Calculated properties

We ran HSE06 hybrid DFT on a random alloy of Ti0.875V0.125O2 in Pbca and found that its calculated band gap is 2.8 eV. In the lab, undoped Ti0.875V0.125O2 (alloy, I41/amd) shows a band gap of 2.59 eV (295 K, diffuse reflectance).
We ran HSE06 hybrid DFT on a configurationally random alloy of MgxZn1−xO (x = 0.877) in Fm-3m and found that its calculated band gap is 5.6 eV.
When a configurationally random alloy of In2V0.25Ti0.75O5 in Pnma is calculated with HSE06 hybrid DFT, the calculated band gap is 2.2 eV.
We ran HSE06 hybrid DFT on a configurationally random alloy of YTixFe1−xO3 (x = 0.75) in Pnma and found that its calculated band gap is 1.8 eV.
We ran HSE06 hybrid DFT on a random alloy of HfS1.778Se0.222 in P-3m1 and found that its calculated band gap is 1.7 eV.
We ran r2SCAN meta-GGA on BaLaMn2O6 in P4/mmm and found that its calculated band gap is 0.0 eV.
When a configurationally random alloy of RuSi1−xGex (x = 0.375) in P213 is calculated with HSE06 hybrid DFT, the calculated band gap is 0.7 eV.
When a configurationally random alloy of BxIn1−xP (x = 0.967) in P63mc is calculated with HSE06 hybrid DFT, the calculated band gap is 1.7 eV.